## CuSnO2 (space group P4mm), sheet, 2-layer slab
rev-vdW-DF2 results
cleaving energy: 0.3 J/m^2

## W2AlN (space group P63/mmc), (10-10) surface, 12.3 Å film
DFT (r2SCAN) results
DOS near EF (about ±0.2 eV): 0.488 states/eV per atom

## Zn2PBr (space group P3m1), Te substituting for P, 1 in 9
DFT (PBEsol) results
theoretical HOMO-LUMO gap: 0.000 eV

## gamma-tungsten(VI) oxide, neutral oxygen-site vacancy (site 3 of 6), calculated in a cell of 32 atoms
DFT (r2SCAN) results
remark: doubtful
total magnetic moment per cell: 0.222 Bohr magnetons
maximum site-projected spin moment: 0.063 Bohr magnetons

## Li8SiGeO8 (space group Amm2)
MS2 results
remark: doubtful: it includes the strain energy of another functional's geometry
formation energy from the elements: -2.2 eV per atom

## HfZrGa (space group Ima2)
PW91 results
theoretical electronic band gap: 0.0 eV

## GeSnPCl (space group R3m)
DFT (PBEsol) results
mean atomic volume: 23 Å3/atom

## tetragonal molybdenum digermanide, (1 1 0) facet, d_slab = 11.8 Å
DFT (PBEsol) results
theoretical electronic band gap: 0.0 eV
expt.: bulk MoGe2 (phase not stated): band gap 0 eV (metallic, no gap)

## Mg4CdO5 (space group Immm), (010) surface, 8.7 Å film
DFT (PBEsol) results
IP: 5.0 eV

## Sc2AlInN4 (space group Pmm2)
DFT (PBEsol) results
remark: doubtful: the cell and its end members may not have kept one structure
enthalpy of mixing ΔH_mix from the Pmmn end members ScInN2 and ScAlN2: 63.83 meV atom⁻¹

## CoNbO4 (space group C2/m), (1 0 0) facet, d_slab = 17.3 Å
PBEsol+U results
remark: doubtful: it includes the strain energy of another functional's geometry
surface energy: 1.4 J/m^2

## GeHf2O6 (space group C222)
DFT (PBE) results
a-axis length: 6.039 angstrom
unit cell dimension b: 10.12 angstrom
c-axis lattice parameter: 6.531 angstrom

## rock-salt zirconium nitride (space group Fm-3m)
DFT (PBE) results
remark: doubtful: it includes the strain energy of another functional's geometry
formation energy from the elements: -1.8 eV per atom
expt.: formation enthalpy -368.2 kJ/mol (cubic, 298 K)

## Sc3InN4 (space group I4/mmm), (100) surface, 9.0 Å film
HSE03 results
theoretical electronic band gap: 2.2 eV

## SnGeS2Se2 (space group Pm), sheet, 2-layer slab
r2SCAN+rVV10 results
remark: doubtful
EA: 6.0 eV

## ZrSnS2TeSe, sheet
revPBE results
remark: doubtful
workfunction: 5.3 eV

## R-manganese dioxide, (0 0 1) facet, d_slab = 6.9 Å
DFT (PBEsol) results
remark: not the ground state
surface energy: 0.7 J/m^2

## TiCoSi (space group Pnma), (0 0 1) facet, d_slab = 3.4 Å
DFT (PBE) results
surface energy: 2.4 J/m^2

## pilsenite (Bi4Te3), (11-20) facet, d_slab = 11.1 Å
DFT (PBEsol) results
surface energy: 0.5 J/m^2

## KCaCO3F (space group P-6m2), barium on the potassium site, 1-in-4 replacement
DFT (PBEsol) results
remark: doubtful: it includes the strain energy of another functional's geometry
substitution energy E_sub: 0.7 eV

## Te8Se (space group C2)
DFT (PBEsol) results
a-axis length: 7.395 angstrom
unit cell dimension b: 4.298 angstrom
c-axis lattice parameter: 17.59 angstrom
mass density: 6.533 g/cm³
average nearest-neighbor distance ⟨dNN⟩: 2.831 angstrom
∠(a, c) of the conventional cell: 90.18 °

## AuYSe2 (space group P3m1)
DFT (PBE) results
a-axis length: 4.556 angstrom
c-axis lattice parameter: 6.200 angstrom
mass density: 6.611 g/cm³
average nearest-neighbor distance ⟨dNN⟩: 2.708 angstrom
mean Se–neighbor distance (4 nearest neighbors): 2.755 angstrom

## RhPb2 (space group I4/mcm)
DFT (PBE) results
mean atomic volume: 23 Å3/atom
expt.: volume 21.64 Å³/atom (diffraction)

## HfTiN (space group Cmmm)
LAK results
DOS near EF (about ±0.4 eV): 0.418 states/eV per atom

## molybdenite (molybdenum disulphide) (space group P6_3/mmc), rhenium on the molybdenum site, 1-in-8 replacement
rSCAN results
remark: doubtful: it includes the strain energy of another functional's geometry
substitution energy E_sub: 2.1 eV

## Cs2PtC2 (space group P-3m1), Cu substituting for Pt, 1 in 6
LAK results
maximum site-projected spin moment: 0.031 Bohr magnetons

## MgIn (space group P4/mmm), (110) surface, 9.1 Å film
PET-MAD-S 1.6 (machine-learned potential) results
surface energy: 0.6 J/m^2

## La4N2S3 (space group Pnnm), (100) surface, 6.8 Å film
r2SCAN+D3(BJ) results
IP: 4.9 eV

## TaNbAsP (space group Imm2)
DFT (PBE) results
mean atomic volume: 17 Å3/atom

## HfTaSe2Te2 (space group Pm), sheet, 3-layer slab
rVV10 results
remark: doubtful
workfunction: 4.8 eV

## Ru2CoSn (space group Fm-3m)
DFT (PBEsol) results
a-axis length: 6.114 angstrom
mass density: 11.04 g/cm³
average nearest-neighbor distance ⟨dNN⟩: 2.647 angstrom
shortest interatomic contact: 2.647 angstrom

## ordered Zn0.5Cd0.5Te (space group P-4m2)
DFT (PBEsol) results
mass density: 5.782 g/cm³
average nearest-neighbor distance ⟨dNN⟩: 2.688 angstrom
mean Zn–neighbor distance (4 nearest neighbors): 2.651 angstrom
mean Cd–neighbor distance (4 nearest neighbors): 2.799 angstrom